- trigonal HfZr3Se6Te2 (P3m1, No. 156), bromine replacing selenium (Br_Se) (site 2 of 6), 1 of 18 replaced: r²SCAN+D3(BJ) a-axis lattice constant 3.821 Å, c lattice constant 25.44 Å, average distance from the impurity site to the 3 nearest atoms 2.825 Å, per-atom volume change ΔV/V_0 0.094 %
- Hf3Ti2Se8Te2, Cl substituting for Se (site 1 of 8) in a sheet, 1 in 16: DFT (r2SCAN) a-axis lattice constant 3.740 Å, unit-cell edge length b 16.25 Å, separation of the outermost nuclei along the surface normal 3.442 Å, average distance from the impurity site to the 3 nearest atoms 2.613 Å, change in the in-plane area per atom -0.047 %
- orthorhombic La5Ru2Zn (Fmmm, No. 69): DFT (PBEsol) a-axis lattice constant 11.07 Å, unit-cell edge length b 11.09 Å, c lattice constant 13.69 Å
- CdZnO2 (Cmmm): DFT (r2SCAN) a-axis lattice constant 7.891 Å, unit-cell edge length b 8.716 Å, c lattice constant 3.382 Å
- AgInPtO4 (Imma), Pb substituting for In, 1 in 4: DFT (r2SCAN) a-axis lattice constant 6.270 Å, unit-cell edge length b 6.652 Å, c lattice constant 9.247 Å, average distance from the impurity site to the 6 nearest atoms 2.375 Å, per-atom volume change ΔV/V_0 2.034 %
- orthorhombic CaCuSn (Pnma, No. 62), arsenic replacing tin (As_Sn), 1 of 8 replaced: DFT (r2SCAN) a-axis lattice constant 7.431 Å, unit-cell edge length b 4.528 Å, c lattice constant 7.746 Å, average distance from the impurity site to the 4 nearest atoms 2.708 Å, per-atom volume change ΔV/V_0 -1.368 %
- AlB2 (P6/mmm), Cu substituting for Al, 1 in 18: DFT (r2SCAN) a-axis lattice constant 2.997 Å, c lattice constant 3.252 Å, average distance from the impurity site to the 12 nearest atoms 2.391 Å, per-atom volume change ΔV/V_0 -0.273 %
- tetragonal ScAl2N3 (I-4m2, No. 119), iron replacing aluminum (Fe_Al), 1 of 10 replaced: DFT (r2SCAN) a-axis lattice constant 3.211 Å, c lattice constant 13.69 Å, average distance from the impurity site to the 4 nearest atoms 1.979 Å, per-atom volume change ΔV/V_0 0.610 %
- hexagonal Mo2Ga2C (P6_3/mmc, No. 194): DFT (r2SCAN) a-axis lattice constant 3.040 Å, c lattice constant 18.01 Å; vs expt.: a = 3.031, c = 18.11 Å
- MnW2B4 (Immm): DFT (PBEsol) a-axis lattice constant 3.094 Å, unit-cell edge length b 3.037 Å, c lattice constant 13.61 Å, volumetric mass density 12.10 g/cm³, mean nearest-neighbour distance 1.974 Å, average distance between W and its 7 nearest neighbours 2.315 Å
- orthorhombic PbSn3Te4 (Cmmm, No. 65): DFT (r2SCAN) a-axis lattice constant 9.077 Å, unit-cell edge length b 12.83 Å, c lattice constant 4.533 Å
- tetragonal NbWCr2 (P4/mmm, No. 123), hafnium replacing tungsten (Hf_W), 1 of 8 replaced: DFT (r2SCAN) a-axis lattice constant 4.323 Å, c lattice constant 3.055 Å, average distance from the impurity site to the 8 nearest atoms 2.706 Å, per-atom volume change ΔV/V_0 1.046 %
- ScInF4 (P-1), Ga substituting for Sc, 1 in 6: hybrid DFT (HSE06) a-axis lattice constant 5.281 Å, unit-cell edge length b 5.760 Å, c lattice constant 7.309 Å, average distance from the impurity site to the 6 nearest atoms 1.913 Å, per-atom volume change ΔV/V_0 -2.185 %
- TiCoGe (Pnma), Ga substituting for Ge, 1 in 8: DFT (r2SCAN) a-axis lattice constant 6.188 Å, unit-cell edge length b 3.799 Å, c lattice constant 6.945 Å, average distance from the impurity site to the 9 nearest atoms 2.537 Å, per-atom volume change ΔV/V_0 0.232 %
- VW, (100) film, around 8 Å in thickness: DFT (PBEsol) a-axis lattice constant 4.250 Å, unit-cell edge length b 4.401 Å, mean nearest-neighbour distance 2.550 Å, separation of the outermost nuclei along the surface normal 5.871 Å
- trigonal BaInSnH (P3m1, No. 156): hybrid DFT (HSE06) a-axis lattice constant 4.767 Å, c lattice constant 5.434 Å, volumetric mass density 5.774 g/cm³, mean nearest-neighbour distance 2.374 Å, avg. NN distance (In) 1.932 Å
- tetragonal LaMnNP (P4/nmm, No. 129), yttrium replacing lanthanum (Y_La), 1 of 8 replaced: DFT (PBEsol) a-axis lattice constant 3.749 Å, c lattice constant 8.156 Å, average distance from the impurity site to the 5 nearest atoms 2.533 Å, per-atom volume change ΔV/V_0 -1.162 %
- cubic PuIr2 (Fd-3m, No. 227), tantalum replacing plutonium (Ta_Pu), 1 of 8 replaced: DFT (PBEsol) a-axis lattice constant 7.446 Å, average distance from the impurity site to the 16 nearest atoms 3.083 Å, per-atom volume change ΔV/V_0 -1.267 %
- triclinic CaGe2O5, rhodium replacing germanium (Rh_Ge) (site 1 of 3), 1 of 8 replaced: hybrid DFT (HSE06) a-axis lattice constant 5.481 Å, unit-cell edge length b 5.537 Å, c lattice constant 6.959 Å, average distance from the impurity site to the 6 nearest atoms 1.978 Å, per-atom volume change ΔV/V_0 1.332 %
- tetragonal LaPtBN (P4/nmm, No. 129): DFT (r2SCAN) a-axis lattice constant 3.838 Å, c lattice constant 7.859 Å; vs expt.: a = 3.824 Å
- ReSeTe, sulfur replacing selenium (S_Se) (site 1 of 2) in a sheet, 1 of 12 replaced: DFT (r2SCAN) a-axis lattice constant 6.839 Å, unit-cell edge length b 7.040 Å, separation of the outermost nuclei along the surface normal 3.787 Å, average distance from the impurity site to the 3 nearest atoms 2.348 Å, change in the in-plane area per atom -0.192 %
- cubic NbCo5 (F-43m, No. 216), molybdenum replacing niobium (Mo_Nb), 1 of 4 replaced: DFT (r2SCAN) (remark: doubtful) a-axis lattice constant 6.584 Å, average distance from the impurity site to the 16 nearest atoms 2.742 Å, per-atom volume change ΔV/V_0 -0.735 %
- monoclinic ordered MoAs0.75P0.25 (Pm, No. 6): DFT (r2SCAN) a-axis lattice constant 5.956 Å, unit-cell edge length b 3.349 Å, c lattice constant 6.352 Å
- HgGa2S2Se2 (P1), In substituting for Hg, 1 in 5: DFT (r2SCAN) a-axis lattice constant 5.748 Å, unit-cell edge length b 5.787 Å, c lattice constant 6.579 Å, average distance from the impurity site to the 4 nearest atoms 2.622 Å, per-atom volume change ΔV/V_0 1.475 %